Computed values

compound	space group	case	lab value	functional	remark	result
tetragonal zirconium oxysulfide	P4/nmm, No. 129	-3.6% biaxial strain in (110), no Poisson relaxation	-	DFT-LDA	-	hole mass (harmonic mean over directions) 0.460 m_e
Co2NI	P3m1	-	-	DFT (PBEsol)	doubtful	net magnetic moment 0.14 μB per atom
zinc-blende copper(I) bromide	-	-	bulk modulus 36.6 GPa (powder, high-pressure neutron diffraction)	PBE+D3	-	bulk modulus 52 GPa
hexagonal cadmium sulphide	P63/mmc, No. 194	-	CdS (α, wurtzite, P63mc): formation enthalpy -34.5 kcal/mol (298 K)	DFT (PBE)	-	formation energy -0.46 eV per atom
monoclinic BiSbSeTe2	Cm, No. 8	+3% isotropic strain within the (001) plane	-	PBE+D3(BJ)	-	volume 31.6 Å³ per atom
CaPbSn2O6	Pmm2	-	-	DFT-LDA	doubtful: it includes the strain energy of another functional's geometry	formation energy -2.08 eV per atom
Ga3AlAs3Sb	Cm	-1.6% uniaxial strain along [001]	-	GFN1-xTB (tight binding)	-	volume 24.4 Å³ per atom
orthorhombic Al4PSb3	Pmm2, No. 25	+2% biaxial strain in (001), no Poisson relaxation	-	revPBE+D3	doubtful	hole mass (harmonic mean over directions) 0.361 m_e
trigonal Nb3W2Mo	P3m1, No. 156	uniaxial strain ∥ [11-20]: +1.6%, transverse dimensions constant	-	DFT (PBE)	-	density of states within about 0.2 eV of the Fermi level 0.680 states/eV per atom; energy relative to the unstrained cell 3.870 meV/atom; uniaxial stress, positive in tension 4.947 GPa
tetragonal Ni3Cu2Al5	P4/mmm, No. 123	uniaxial strain ∥ [110]: +3%	-	DFT (PBEsol)	-	volume 12.4 Å³ per atom
1T-TaSe2	P-3m1	-1% biaxial strain in the (0001) plane	-	r²SCAN+rVV10	-	lowest optical phonon at the zone centre (negative if imaginary) 151.5 cm⁻¹
tetragonal Fe2CoPd	P4/mmm, No. 123	-	-	DFT (PBEsol)	-	lowest optical phonon at the zone centre (negative if imaginary) 148.3 cm⁻¹